DFT results

In experiments on Ba2YNbO6 (Fm-3m), a = 8.432 Å (diffraction) and the density is 6.11 g/cm³. At the DFT (PBE) level, double perovskite Ba₂YNbO₆ shows a unit-cell parameter a of 8.516 Å, a ρ_calc of 5.942 g cm⁻³ and an average distance from each atom to its closest neighbor of 2.234 Å.

At the MACE-MPA-0 (machine-learned potential) level, B2 ZrRu shows an isotropic aggregate VP of 5.646 km s⁻¹, a transverse wave speed cT in a polycrystalline solid of 2.850 km s⁻¹ and a Debye temperature from elastic constants of 365.8 K.

According to PET-OMat-S (machine-learned potential), InScN₂ (indium scandium nitride) [P3m1, #156] has a K0 of 122 GPa.

As measured, MnPSe3 (R-3) has a = 6.38 Å. At the rev-vdW-DF2 level, MnPSe3 [R-3] shows a unit-cell parameter a of 6.342 Å, a c of 19.72 Å, a ρ_calc of 4.681 g cm⁻³, an average distance from each atom to its closest neighbor of 2.319 Å, a min. P–1NN distance of 2.227 Å and a d_max from P to its first coordination shell of 2.236 Å.

Experimentally, unstrained HfS2 (P-3m1) has a band gap of 1.7 eV. According to HSE06@PBE, 1T-HfS2 [P-3m1] (+1.6% biaxial strain in the (0001) plane) has a calculated bandgap of 1.9 eV.

In the lab, MgGeO3 (R-3) shows a longitudinal speed of sound of 7.97 km/s (ilmenite structure, polycrystal) and a transverse speed of sound of 4.21 km/s (ilmenite structure, polycrystal). At the rigid-ion Morse (force field) level, ilmenite-type MgGeO₃ shows an elastic stiffness coefficient c44 of 63.80 GPa, a Poisson's ratio νH in the Hill approximation of 0.291, an isotropic aggregate VP of 7.991 km s⁻¹, a transverse wave speed cT in a polycrystalline solid of 4.340 km s⁻¹ and a Debye temperature from elastic constants of 670.7 K.

According to DFT (PBEsol), TiWTaC3 [P3m1] has a mean atomic volume of 10 Å³ per atom.

At the DFT (PBE) level, Sr₂RuNbO₆ (strontium ruthenium niobium oxide) [I4/m, #87] (+0.75% equibiaxial strain in (001)) shows a mean atomic volume of 13 Å³ per atom.

According to SevenNet-0 (machine-learned potential), RuNiCu intermetallic [P3m1, #156] has a Voigt–Reuss–Hill shear modulus of 48.04 GPa, a Young's modulus (Voigt–Reuss–Hill average) of 131.2 GPa, an elastic stiffness coefficient c11 of 239.5 GPa, an elastic stiffness coefficient c12 of 152.4 GPa, an elastic stiffness coefficient c13 of 100.2 GPa and an elastic stiffness coefficient c33 of 281.2 GPa.

In the lab, AlSb (F-43m) shows a band gap of 1.6 eV. At the HSE03 level, wurtzite AlSb shows a calculated bandgap of 1.4 eV.

According to HSE06@PBE, HfSiC₂ [R3m, #160] (9 GPa) has a calculated bandgap of 2.0 eV.

Experimentally, AuCuSn2 (P-3m1) has a = 4.26, c = 5.269 Å (single crystal, X-ray diffraction). At the DFT (PBE) level, AuCuSn2 [P-3m1] shows a unit-cell parameter a of 4.310 Å, a c of 5.335 Å, a ρ_calc of 9.635 g cm⁻³, an average distance from each atom to its closest neighbor of 2.719 Å, a min. Cu–1NN distance of 2.667 Å and a d_max from Cu to its first coordination shell of 2.770 Å.

According to PET-OMat-S (machine-learned potential), CoNi3GeSi3 [Pm] has a K0 of 163 GPa.

According to r2SCAN meta-GGA, Ge₃SiO₈ [C2/m, #12] has a calculated minimum direct band gap of 3.036 eV.

According to DFT (PBE), TaNb3C3 [R3m] (+1% biaxial strain in the (0001) plane) has a unit-cell parameter a of 3.171 Å, a c of 30.56 Å, a ρ_calc of 9.280 g cm⁻³, an average distance from each atom to its closest neighbor of 2.208 Å, a min. Ta–1NN distance of 2.155 Å and a d_max from Ta to its first coordination shell of 2.155 Å.

At the r2SCAN+D3(BJ)-ATM level, Mg₂SSe [P4̄m2, #115] shows a calculated minimum direct band gap of 3.517 eV.

At the r2SCAN meta-GGA level, ScCoNiO4 [Pmc21] shows a net magnetization of 0.6 μ_B/atom.

At the DFT (PBEsol) level, ZrMg intermetallic [Pm3̄m, #221] shows a density of states within about 0.2 eV of the Fermi energy of 0.608 states/eV per atom, an average Fermi velocity of 3.119 10⁵ m/s, a Voigt–Reuss–Hill shear modulus of 29.97 GPa, a Young's modulus (Voigt–Reuss–Hill average) of 79.41 GPa and a Poisson's ratio νH in the Hill approximation of 0.325.

According to rigid-ion Morse (force field), Sr₂ZrTiO₆ (strontium zirconium titanium oxide) [Amm2, #38] (2 GPa) (remark: doubtful) has a mean atomic volume of 13 Å³ per atom.

In the lab, unstrained CsCdBr3 (P63/mmc) shows a = 7.681, c = 6.726 Å. In the lab, unstrained CsCdBr3 (hexagonal, P63/mmc) shows a density of 4.77 g/cm³. According to DFT (PBEsol), CsCdBr₃ (cesium cadmium bromide) [P6₃/mmc, #194] (+1% axial strain in the [0001] direction) has a unit-cell parameter a of 7.606 Å, a c of 6.772 Å, a ρ_calc of 4.747 g cm⁻³, an average distance from each atom to its closest neighbor of 2.978 Å, a min. Cd–1NN distance of 2.772 Å and a d_max from Cd to its first coordination shell of 2.772 Å.

According to DFT (PBE), HfZrAl [Ima2] (remark: doubtful: it includes the strain energy of another functional's geometry) has a formation energy of -0.3 eV atom⁻¹.

According to DFT (PBEsol), Hf₂W₃N₅ (hafnium tungsten nitride) [R3̄m, #166] (using the Hf₂Nb₃N₅ cell parameters) has an average distance from each atom to its closest neighbor of 2.180 Å and a ⟨d⟩ from the W site to its 6 NNs of 2.188 Å.

At the r2SCAN+rVV10 level, Pb2HfNbO6 [P4/mmm] shows a density of states within about 0.2 eV of the Fermi energy of 0.370 states/eV per atom.

At the DFT (PBE) level, NaCl-type InSb shows a density of states within about 0.2 eV of the Fermi energy of 0.625 states/eV per atom and an average Fermi velocity of 10.04 10⁵ m/s.